Simulation summary

[DFT (PBEsol)] 3R-CuRhO2, (0001)-plane biaxial strain: +3%, cell clamped out of plane (remark: without LO-TO splitting): highest Γ-point phonon frequency = 646 cm-1
[vdW-DF-C09] HfF2I2 (space group Cmmm), at 1.5 GPa (remark: doubtful): electron effective mass = 1.06 m₀
[PBE+D3(BJ)] InSbTe3 (space group R3m), +1% uniaxial strain along [11-20]: unit-cell parameter a = 4.280 Å, cell length c = 29.01 Å, density ρ = 6.662 g/cm3, nearest-neighbor distance averaged over all atoms = 2.981 Å, smallest first-neighbour distance of indium = 2.912 Å, distance from In to its farthest first-shell neighbor = 3.120 Å
[DFT (PBE)] Cu3AsSe2S2 (space group Cmm2) (remark: without LO-TO splitting): highest Γ-point phonon frequency = 315 cm-1
[DFT (PBE)] WMoS3Se (space group P3m1), -3.6% strain applied along the [0001] axis: calculated min. direct gap = 1.284 eV
[r2SCANh] Ge9Si (space group I-4m2) (remark: doubtful: the step to a band edge, which was taken from another method's bands, may not hold here): calculated min. direct gap = 1.002 eV
[DFT (PBEsol)] Sn2GeTe3 (space group P-3m1), (11-20) in-plane biaxial strain of +1%: unit-cell parameter a = 4.348 Å, cell length c = 10.95 Å, density ρ = 6.471 g/cm3, nearest-neighbor distance averaged over all atoms = 3.061 Å, smallest first-neighbour distance of germanium = 2.986 Å, distance from Ge to its farthest first-shell neighbor = 3.011 Å
[DFT (PBEsol)] Pd3Pb2S2 (space group R-3m), +1% strain applied along the [11-20] axis: average strain perpendicular to the loading direction = -0.350 %
[PET-OMat-S (machine-learned potential)] strontium indium sulfide (space group Cccm): cell volume per atom = 26.9 A^3/atom [observed: SrIn2S4 (Fddd): volume 25.66 Å³/atom (diffraction)]
[DFT (PBE)] TiVC2 (space group R-3m), on the lattice of TiTaC2: DOS within ~0.2 eV of EF = 0.485 states/eV per atom, ⟨vF⟩ = 3.653 10⁵ m/s
[PW91] ScCd2NbO6 (space group P4/mmm), on the lattice of ScCd2VO6 (remark: doubtful): DOS within ~0.2 eV of EF = 0.018 states/eV per atom
[DFT (PBE)] SiSn (space group P63mc): density ρ = 4.365 g/cm3, nearest-neighbor distance averaged over all atoms = 2.624 Å, unit-cell parameter a = 4.279 Å, cell length c = 7.042 Å, shortest Sn–X distance (X any atom) = 2.624 Å